Q: What does vdW-DF-cx give for MgCu2GeTe4 (I-42m)?
A: The stiffness matrix element C44 is 23.22 GPa, the VRH Poisson's ratio is 0.341, the longitudinal acoustic velocity (polycrystalline average) is 3.748 km/s, the shear sound speed (polycrystalline) is 1.843 km/s and the Debye temperature from elastic wave velocities is 200.1 K.

Task: estimate the DFT-LDA result for hexagonal ordered Mg0.75Cd0.25O (P-6m2).
Answer: average volume per atom 11.9 A^3/atom

When unstrained Ba3P2O8 (R-3m) is measured, the highest zone-centre phonon is 1043 cm⁻¹ (powder, Raman).
Q: What does r2SCAN meta-GGA give for rhombohedral Ba3P2O8 (R-3m) (shear strain of +6.75% between the [1-100] and [11-20] directions) (remark: without LO-TO splitting)?
A: The maximum zone-center phonon frequency (no LO-TO splitting) is 1047 cm⁻¹.

Task: estimate the DFT-LDA result for rhombohedral Sn3SSe5 (R3).
Answer: CBM effective mass 0.32 m_0